Simulation summary

Within PBE0, KTeF5 (I4mm) is found to have a V/N of 27.1 Å3/atom. When KTeF5 (Pbcm) is measured, the volume is 17.48 Å³/atom (diffraction). Within r2SCAN+U, chromium oxide (Cr8O21) (P-1) is found to have a V/N of 14.0 Å3/atom. ordered Cs1.5Rb0.5O (R-3m) was studied in r²SCAN, where its calculated bandgap equals 1.04 eV. Cu2WO4 (Fmm2) was studied in r²SCAN, where its enthalpy of formation equals -1.49 eV/atom. Within r²SCAN, GdYbLuO4 (Cmc21) is found to have a calculated bandgap of 0.06 eV. iron rhodium arsenide (Fe6RhAs) (I4/mmm) was studied in r²SCAN, where its magnetic moment equals 2.25 μB per atom. rubidium thallium vanadium oxide (Rb2TlVO4) (Imm2) was studied in HSE, where its calculated bandgap equals 4.52 eV. Within r²SCAN, manganese titanium nitride (MnTi3N4) (P4/mmm) is found to have a density of 5.58 g cm⁻³, a cohesive energy of the solid of 6.15 eV/atom and a total density of states (TDOS) at E_F of 0.32 per eV per atom. lithium lutetium selenide (LiLuSe2) (R-3m) was studied in HSE, where its enthalpy of formation equals -1.86 eV/atom. barium copper scandium selenide (BaCuScSe3) (Cmcm) was studied in r²SCAN, where its energy to release solid Se equals 1.17 eV per Se atom and its mass fraction released as Se in the first step equals 8.2 %. Within r²SCAN, barium gold arsenide (BaAuAs) (I4_1md) is found to have an enthalpy of formation of -1.04 eV/atom. intermetallic Cs3GaPb4 (Cmcm) was studied in r²SCAN, where its calculated bandgap equals 1.08 eV. Within r²SCAN, AgAuF4 (Immm) is found to have a magnetic moment of 0.00 μB per atom. intermetallic Hf4ReOs4Sn (R-3m) was studied in r²SCAN, where its V/N equals 17.0 Å3/atom. Within HSE, CsGaSe2-mC16 (C2/c) is found to have a calculated bandgap of 3.54 eV. LiCoPdF6 (P-31c) was studied in GGA-PBE, where its V/N equals 11.5 Å3/atom. GdB5O9 (P1) was studied in r²SCAN, where its enthalpy of formation equals -2.78 eV/atom. Within r2SCAN+U fit to orders, MnFeF5 (C2/c) (transition: Curie) is found to have a Weiss temperature θ from a fit to spin-configuration energies of -446 K. SrV2O6 (C2/m) was studied in r²SCAN, where its enthalpy of formation equals -2.81 eV/atom. rhodium vanadium oxide (RhV2O6) (P4_2/mnm) was studied in r²SCAN, where its V/N equals 9.9 Å3/atom. Zn8(ClO4)(NO3)15 (R3) was studied in r2SCAN+rVV10, where its V/N equals 11.8 Å3/atom. Ag2ZnO2 (C2/c) was studied in r²SCAN, where its V/N equals 16.6 Å3/atom. Within r2SCAN+rVV10, CsBe4AsP2 (P4/mmm) is found to have a V/N of 17.5 Å3/atom. Within r²SCAN, G-phase Zr6Co16Si7 is found to have an enthalpy of formation of -0.60 eV/atom. Within G0W0 with spin-orbit coupling, BaLa2Se4 (I-42d) is found to have a calculated bandgap of 3.00 eV. Within r²SCAN, intermetallic KBaTl4 (P-6m2) is found to have a magnetic moment of 0.00 μB per atom. Within HSE, lithium thorium fluoride (Li2ThF6) (I4/m) is found to have an enthalpy of formation of -3.70 eV/atom. Within r²SCAN, yttrium indium tin chloride (YInSnCl6) (Pna2_1) is found to have a density of 3.04 g cm⁻³, an energy above the convex hull of competing phases of 75 meV/atom and a cohesive energy of the solid of 3.67 eV/atom. Within r²SCAN, NaLu2TaO4F4 (I-42m) is found to have a magnetic moment of 0.00 μB per atom. Within r2SCAN+rVV10, potassium aluminum selenide (KAlSe2) (I4/mcm) is found to have a V/N of 25.5 Å3/atom. Within HSE, Gd2MgSeS3 (R-3m) is found to have a calculated bandgap of 2.30 eV. rubidium iron chloride (Rb2FeCl4) (I4/mmm) was studied in r2SCAN+U, where its V/N equals 29.0 Å3/atom.